Calculations on trigonal ordered ZnS0.625Se0.375 (P3m1, #156) (uniaxial [1-100] strain of +1%) with GGA-PBEsol yield a V/N of 20.5 Å3/atom.
With SevenNet-0 (machine-learned potential), we obtain for rhombohedral ordered Ga0.5Al0.5N (R3m, #160) (R3m configuration, 12% heteroatomic pairs) a V/N of 11.2 Å3/atom.
Calculations on Hf5As5O2 (C2/m) with GGA-PBE yield a V/N of 17.5 Å3/atom.
Calculations on rhombohedral Pb3NiRhO6 (R-3c, #167) with PBE+U yield a V/N of 14.5 Å3/atom.
Calculations on WSeTe (P-6m2) with PBE+D3(BJ) yield a V/N of 22.0 Å3/atom.
Calculations on HfMoN2 (P-3m1) (at 7.5 GPa) with r2SCAN meta-GGA yield a V/N of 10.6 Å3/atom.
With PBE+D3(BJ), we obtain for BiSbSTe2 (R3m) (-2% biaxial strain in the (0001) plane) a V/N of 28.9 Å3/atom.
Calculations on rhombohedral Co2OS (R-3m, #166) (alternating spin-up and spin-down (11-20) planes) with GGA-PBEsol yield a V/N of 10.0 Å3/atom.
Calculations on CrCo2 (I4/mmm) with MEAM (force field) yield a V/N of 11.2 Å3/atom.
Calculations on monoclinic lutetium orthoaluminate (C2/m, #12) (under an applied pressure of 6 GPa) with PET-OMat-S+D3(BJ) (machine-learned potential) yield a V/N of 10.8 Å3/atom.
With PET-OMat-S (machine-learned potential), we obtain for trigonal SnZn3O4 (P3m1, #156) (under an applied pressure of 8 GPa) a V/N of 12.9 Å3/atom.
Calculations on cubic KNaWCl6 (F-43m, #216) with WC yield a V/N of 24.3 Å3/atom.
With rev-vdW-DF2, we obtain for trigonal GeBi3GaTe7 (P3m1, #156) a V/N of 31.7 Å3/atom.
With PBE+D2, we obtain for α-ZrSi (Pnma) a V/N of 17.3 Å3/atom. Experiment gives it a volume of 17.41 Å³/atom (diffraction).
With GGA-PBEsol, we obtain for orthorhombic ZrVSi2 (Immm, #71) a V/N of 15.3 Å3/atom.
Calculations on trigonal ordered Sc0.5Al0.5N (P3m1, #156) with MS2 yield a V/N of 12.4 Å3/atom.
With DFT-LDA, we obtain for SnSi7 (P-43m) a V/N of 21.1 Å3/atom.
With GGA-PBE, we obtain for hexagonal LuLaRu6Si4 (P6/mmm, #191) a V/N of 16.5 Å3/atom.
With GGA-PBEsol, we obtain for orthorhombic TiWAl4 (Amm2, #38) a V/N of 15.2 Å3/atom.
With GGA-PBEsol, we obtain for TaGeSi (I4mm) (+1% uniaxial strain along [110]) a V/N of 15.2 Å3/atom.
With r2SCAN meta-GGA, we obtain for AlScO3 (P3m1) (at 4.5 GPa) a V/N of 10.7 Å3/atom. In the lab, AlScO3 (Pnma) at ambient pressure shows a volume of 9.30 Å³/atom (293 K, diffraction).
Calculations on tetragonal copper(II) sulphide (P42/mmc, #131) with DFT-LDA yield a V/N of 17.1 Å3/atom. In the lab, CuS (P63/mmc) shows a volume of 17.01 Å³/atom (diffraction).
With DFT-LDA, we obtain for tetragonal AuBiZr2O6 (P4/mmm, #123) a V/N of 13.3 Å3/atom.
With EAM (force field), we obtain for orthorhombic FeCoPtNi (Pmm2, #25) (uniaxial [010] strain of -0.8%) a V/N of 11.7 Å3/atom.